We ran PET-OMat-S (machine-learned potential) on Ho2O2Te (holmium oxide telluride) (space group P-3m1, trigonal) and found that its atomic volume is 18.9 Å³ per atom.
We ran GLLB-SC on K4BePAs (space group R3m, rhombohedral) (+3.38% shear strain between [1-100] and [0001]) (remark: doubtful) and found that its hole effective mass mh* harmonically averaged over directions is 3.528 m_0.
When CrS2 (space group Fd-3m) is calculated with PBEsol, the net magnetic moment μ is 0.67 μB per atom.
When tungsten zirconium molybdenum silicide (W3Zr4MoSi8) (space group Pm, monoclinic) is calculated with MACE-MPA-0 (machine-learned potential), the wavenumber of the lowest-lying optical phonon at the Brillouin zone centre (negative if imaginary) is 69.95 cm⁻¹.
When lithium copper oxide (LiCu7O4) (space group C2/m, monoclinic) is calculated with MACE-MPA-0 (machine-learned potential), the K0 is 102 GPa.
When potassium tantalum bismuth oxide (K2TaBiO6) (space group Fm-3m, cubic) is calculated with r2SCAN, the calculated lowest direct bandgap is 1.171 eV.
We ran PBE on a nanosheet of MnSSe and found that its calculated band gap is 0.00 eV.
When SrRuO3 (monostrontium ruthenate) (space group I4/mcm, tetragonal) (+0.8% biaxial strain in the (001) plane) is calculated with PBEsol, the out-of-plane strain ε⊥ for the (001) orientation is -0.642 %.
We ran r2SCAN on B11 ZrAg (space group P4/nmm, tetragonal) and found that its atomic volume is 20.0 Å³ per atom. In the lab, it shows a volume of 19.85 Å³/atom (diffraction).
We ran GFN1-xTB (tight binding) on willemite-II trisilicon tetranitride (+2.4% uniaxial strain along [111]) and found that its electron effective mass is 0.78 m_0. Experimentally, Si3N4 (amorphous) has an electron mass of 0.5 m_e (film, approximate value).
We ran r2SCAN on Mn2PBr (space group R3m) (at 2 GPa) (remark: not the ground state) and found that its calculated band gap is 0.00 eV.
When MgHfAs2 (space group R-3m) is calculated with PET-OMAD-S (machine-learned potential), the Hill shear modulus is 41.05 GPa, the aggregate Young's modulus Y (VRH) is 104.9 GPa, the elastic stiffness constant C11 is 140.3 GPa, the elastic stiffness constant C12 is 41.10 GPa, the elastic stiffness constant C13 is 55.37 GPa and the elastic stiffness constant C33 is 121.5 GPa.
When nitratine (nitrate of soda) (space group R-3c, rhombohedral) (-2.4% biaxial strain in the (0001) plane) is calculated with HSE06@PBE, the calculated band gap is 5.14 eV.
When GaN (space group P63/mmc) is calculated with LDA, the atomic volume is 14.6 Å³ per atom. In the lab, GaN (P63mc) shows a volume of 11.52 Å³/atom (diffraction).
When tantalum vanadium oxide (Ta3VO10) (space group Pm, monoclinic) (+1% uniaxial strain along [100]) is calculated with PET-OMat-S (machine-learned potential), the energy relative to the unstrained structure is 0.851 meV per atom and the uniaxial stress (tension positive) is 1.911 GPa.
We ran PBE+D3(BJ) on zinc-blende GaBi (space group F-43m) and found that its DOS within ~0.2 eV of EF is 0.102 states/eV per atom.
When Zr3TiO6Te2 (space group Pm, monoclinic) (+0.8% biaxial strain in the (010) plane) is calculated with PBE, the atomic volume is 17.5 Å³ per atom.
We ran PBEsol on InGaAl2O6 (space group Cm) (-2% biaxial strain in the (010) plane) (remark: without LO-TO splitting) and found that its ω_max(Γ) is 811 cm⁻¹.
We ran r2SCAN on FeSi-type ruthenium monosilicide (space group P213, cubic) and found that its calculated lowest direct bandgap is 0.404 eV. Experimentally, RuSi (P213) has a band gap of 0.31 eV (activated resistivity).
We ran PBEsol on MgAg2SiSe4 (space group I-4) (on the lattice of MgAg2SiS4) and found that its calculated lowest direct bandgap is 1.567 eV.
When InGaSTe (space group Pmn21, orthorhombic) (+1.5% uniaxial strain along [100]) is calculated with HSE06@PBE, the calculated lowest direct bandgap is 1.410 eV.
We ran rev-vdW-DF2 on HgI (dimercury diiodide) (space group Fm-3m, cubic) and found that its calculated band gap is 0.00 eV. Experimentally, HgI (I4/mmm) has a band gap of 2.37 eV (at 300 K, by optical absorption, on a single crystal).
We ran MACE-MPA-0 (machine-learned potential) on bismuth iron gallium oxide (Bi2FeGaO6) (space group R3, rhombohedral) and found that its Hill shear modulus is 43.68 GPa, its aggregate Young's modulus Y (VRH) is 114.0 GPa, its elastic stiffness constant C11 is 211.3 GPa, its elastic stiffness constant C12 is 108.8 GPa, its elastic stiffness constant C13 is 38.15 GPa and its elastic stiffness constant C33 is 134.1 GPa.
When H2CdO2 (space group P-3m1) (-0.8% biaxial strain in the (0001) plane) is calculated with LDA, the energy relative to the unstrained structure is 0.613 meV per atom and the mean in-plane normal stress in the tension-positive convention is -1.397 GPa.
When Pt2GeSi (space group Pmm2, orthorhombic) is calculated with r²SCAN+rVV10, the DOS within ~0.2 eV of EF is 0.519 states/eV per atom and the Fermi-surface average of vF is 5.817 10⁵ m/s.
When ZrN (zirconium(III) nitride) (space group Fm-3m, cubic) (on the lattice of TiN) is calculated with PBEsol, the DOS within ~0.2 eV of EF is 0.255 states/eV per atom, the Fermi-surface average of vF is 12.35 10⁵ m/s, the Hill shear modulus is 257.5 GPa, the aggregate Young's modulus Y (VRH) is 685.2 GPa, the elastic stiffness constant C11 is 1521 GPa and the elastic stiffness constant C12 is 249.7 GPa. When unstrained ZrN (fcc, Fm-3m) is measured, the Young's modulus is 495 GPa. When unstrained ZrN (rock salt, Fm-3m) is measured, the shear modulus is 153 GPa (average shear modulus).
When zinc-blende ZnS is calculated with PBE, the hole effective mass mh* harmonically averaged over directions is 0.364 m_0. As measured, it has a hole mass of 0.59 m_e (zincblende, 300 K).
We ran LDA on cubic sodium metatantalate (+3% biaxial strain in the (001) plane) and found that its atomic volume is 12.7 Å³ per atom. Experiment gives unstrained NaTaO3 (Pm-3m) a volume of 12.15 Å³/atom (diffraction).
We ran LAK on MnFePtNi (space group Pmmm) and found that its DOS within ~0.2 eV of EF is 0.450 states/eV per atom, its Fermi-surface average of vF is 5.097 10⁵ m/s, its electron spin polarization in an energy window around EF is -37.27 % and its highest spin magnetic moment among all atomic sites is 3.855 μ_B.
When PdPtSbCd (space group P3m1, trigonal) is calculated with PET-MAD-S 1.6 (machine-learned potential), the K0 is 109 GPa.
We ran PBEsol on HfFeB (space group P-62m) and found that its atomic volume is 11.5 Å³ per atom.
We ran r2SCAN on Ga2Al2N3Sb (space group Pm, monoclinic) and found that its atomic volume is 14.9 Å³ per atom.